Simulation summary

strontium nickel tungstate (space group I4/m) by r²SCAN -> net moment 0.20 μB per atom
AcCuTeO6 (space group P312) by mBEEF -> net moment 0.22 μB per atom
Ag2Li2RhO4 (space group C2/m) by PBEsol -> net moment 0.10 μB per atom
NiCo2TiO6 (space group R3) by PBEsol -> net moment 0.20 μB per atom
ZrMnGe (space group P-62m), up-up-down spin configuration by MS-PBEl -> net moment 0.32 μB per atom
Ir3PtMn (space group R3m), at 2.5 GPa by v2-sregTM -> net moment 0.28 μB per atom
vanadium(III) iodide (space group C2/m) by HSE06+D3(BJ) -> net moment 0.50 μB per atom [experiment: VI3 (R-3): saturation moment per atom = 0.3 μB (magnetization)]
CuIn4MnSe8 (space group R3m) by HSE06 -> net moment 0.29 μB per atom